Pb2ZrTiO6 in No. 99, neutral Zr-on-Pb antisite (Zr_Pb) (site 2 of 2), 30-atom supercell, referenced to the pure elements / MACE-MPA-0 (machine-learned potential) / formation energy -2.56 eV
cubic perovskite SrTiO3, neutral Ti vacancy (V_Ti), 35-atom supercell, referenced to the pure elements / DFT-PBEsol / formation energy 15.61 eV
TiNb2Al9 in C2/m / DFT-PBEsol / formation energy -0.42 eV/atom
Hf4ZrN5 in C2/m, H substituting for N (site 3 of 3), 1 in 15 / DFT-PBEsol / density of states within about 0.4 eV of the Fermi level 0.303 states/eV per atom
Ba2RuSnO6 in No. 225 / DFT-r2SCAN (remark: doubtful) / density of states within about 0.4 eV of the Fermi level 0.345 states/eV per atom / spin polarisation near the Fermi level -84.09 %
Na4ZrCO6(100) surface in No. 5, thickness t = 14.0 Å / DFT-PBE / electron affinity 1.54 eV
HfTiGeSi3(100) surface in No. 5, thickness t = 4.3 Å / DFT-PBEsol / density of states within about 0.2 eV of the Fermi level 0.587 states/eV per atom
Na2LiTe3(100) surface in No. 63, thickness t = 21.1 Å / DFT-PBE / work function 3.72 eV
TaNbCN in R3m, (11-20) surface, 7.9 Å film / DFT-PBE / work function 3.86 eV
Ge2BiSbTe5 in No. 8 / DFT-PBEsol / lowest optical phonon at the zone centre (negative if imaginary) -45.02 cm⁻¹
PdAg2(001) surface in No. 71, thickness t = 13.0 Å / revPBE (remark: doubtful: it includes the strain energy of another functional's geometry) / surface energy 0.81 J/m2
tetragonal CsAuI3 perovskite in No. 139 / MACE-MPA-0 (machine-learned potential) / formation energy -0.88 eV/atom
SnHfGe2 in No. 160 / PET-OMAD-S (machine-learned potential) / formation energy 0.27 eV/atom
B82-Zr2Al(11-20) surface, thickness t = 9.7 Å / DFT-PBEsol / surface energy 1.84 J/m2
AlN in P-6m2, sheet, 3 layers / rVV10 / electron affinity 2.91 eV [observed: AlN (phase not stated): electron affinity = 1.9 eV (clean surface, approximate)]
InAlSe3(10-10) surface in No. 155, thickness t = 7.8 Å / DFT-PBE / electron affinity 4.66 eV
Ta2NbC3 in No. 164 / DFT (LDA) / volume 10.7 Å³/atom
ordered Mg0.5Zn0.5O(11-20) surface in No. 156, thickness t = 8.2 Å / DFT-r2SCAN / surface energy 1.35 J/m2
Li2TiSiO5 in No. 129 / DFT-PBEsol / lattice constant a 6.434 Å / lattice constant c 4.388 Å [observed: a = 6.438, c = 4.4 Å (X-ray powder diffraction)]
ordered In0.8Ga0.2Bi(100) surface in No. 119, thickness t = 4.8 Å / PET-OMat-S (machine-learned potential) / surface energy 0.22 J/m2
SnCSi6 in No. 160, Sb-for-C substitution (Sb_C), 1 out of 4 / DFT (LDA) (remark: doubtful: it includes the strain energy of another functional's geometry) / substitution energy -1.81 eV
CoNiSi2(110) surface in No. 123, thickness t = 7.8 Å / DFT-PBEsol / density of states within about 0.2 eV of the Fermi level 0.578 states/eV per atom
ordered AlAs0.75P0.25 in No. 215 / DFT-PBEsol / electron effective mass 0.30 m_e
alpha-cristobalite SiO2 in No. 92 / DFT-PBEsol / formation energy -2.88 eV/atom [observed: formation enthalpy = -908.3 kJ/mol, or -3.138 eV/atom (298 K)]